DFT results

Q: What does r2SCAN give for Na2ZnOTe (space group P4/mmm)?
A: The calculated Eg is 0.0 eV.

Task: estimate the HSE06 result for ordered In0.2Al0.8P0.2As0.8 (space group R3m) (+3% biaxial strain in the (0001) plane, other dimensions held).
Answer: calculated Eg 1.6 eV

Q: What does LDA give for MgLu2SnO6 (space group R-3) (on the lattice of MgLa2SnO6)?
A: The calculated Eg is 3.5 eV.

Task: estimate the HSE06 result for W7Ir (space group C2/m).
Answer: calculated Eg 0.0 eV

Q: What does HISS give for tetragonal perovskite SrNbO3 (space group I4/mcm)?
A: The calculated Eg is 0.0 eV.

Task: estimate the GW (G₀W₀@PBE) result for Cs2ZrBr5I (space group I4mm).
Answer: calculated Eg 4.5 eV

Q: What does LDA give for monoclinic HfO2 (+1.5% shear strain between [100] and [010])?
A: The calculated Eg is 4.0 eV.
In experiments on unstrained HfO2 (monoclinic, P21/c), the band gap is 5.7 eV.

Q: What does GW (G₀W₀@PBEsol) give for Al2H5F (space group C2)?
A: The calculated Eg is 5.3 eV.

Q: What does r2SCAN+rVV10 give for Zr2AuGa (space group Pmm2)?
A: The calculated Eg is 0.0 eV.

Q: What does LDA give for NbTe3Se8 (space group C2/m)?
A: The calculated Eg is 0.0 eV.

Task: estimate the HSE06 result for NaSr2InI5Br (space group P1).
Answer: calculated Eg 4.0 eV

Task: estimate the DD-RSH-CAM result for La3CuSnSe7 (space group P6_3).
Answer: calculated Eg 2.5 eV

Task: estimate the HSE06 result for cubic SrTiO3 (space group Pm-3m) (+3.38% shear strain between [110] and [001]).
Answer: calculated Eg 3.2 eV
In the lab, unstrained SrTiO3 (Pm-3m) shows a band gap of 3.2 eV (powder, photoelectrochemical photocurrent spectrum).

Q: What does HISS give for HfMoGe (space group Pnma) (+1% biaxial strain in the (010) plane, other dimensions held)?
A: The calculated Eg is 0.0 eV.

Task: estimate the HSE06 result for ZrSnO4 (space group Cmmm) (at 4 GPa).
Answer: calculated Eg 4.1 eV

Task: estimate the MS2 result for MgZrIrCu (space group F-43m).
Answer: calculated Eg 0.0 eV

Q: What does r2SCAN0 give for ordered Cd0.5Hg0.5S0.25Se0.25Te0.5 (space group Amm2)?
A: The calculated Eg is 1.4 eV.

Task: estimate the HSE06 result for RbAg2YCl6 (space group R-3) (on the lattice of KAg2YCl6).
Answer: calculated Eg 4.7 eV

Q: What does PBEsol give for diamond cubic Si (space group Fd-3m)?
A: The calculated Eg is 0.5 eV.
When it is measured, the band gap is 1.1 eV (bulk).

Q: What does MN15-L give for perovskite CaSnO3?
A: The calculated Eg is 3.6 eV.
In the lab, it shows a band gap of 4.4 eV (orthorhombic perovskite).

Task: estimate the LDA result for wurtzite Si0.5Ge0.5 (+2.4% biaxial strain in the (0001) plane, other dimensions held).
Answer: calculated Eg 0.0 eV
As measured, Si0.5Ge0.5 (alloy, amorphous) has an optical gap of 1.43 eV (film, hydrogenated a-Si,Ge:H, about 50 at.% Ge, magnetron sputtered, Tauc plot).

Q: What does PBEsol give for CaMgPb (space group Pnma)?
A: The calculated Eg is 0.0 eV.

Q: What does HSE06 give for ordered Ge0.625Si0.375 (space group Pm) (+1.2% biaxial strain in the (001) plane)?
A: The calculated Eg is 0.7 eV.

Q: What does HSE06 give for Sc2AgSn (space group Fm-3m) (on the lattice of Y2AgSn)?
A: The calculated Eg is 0.0 eV.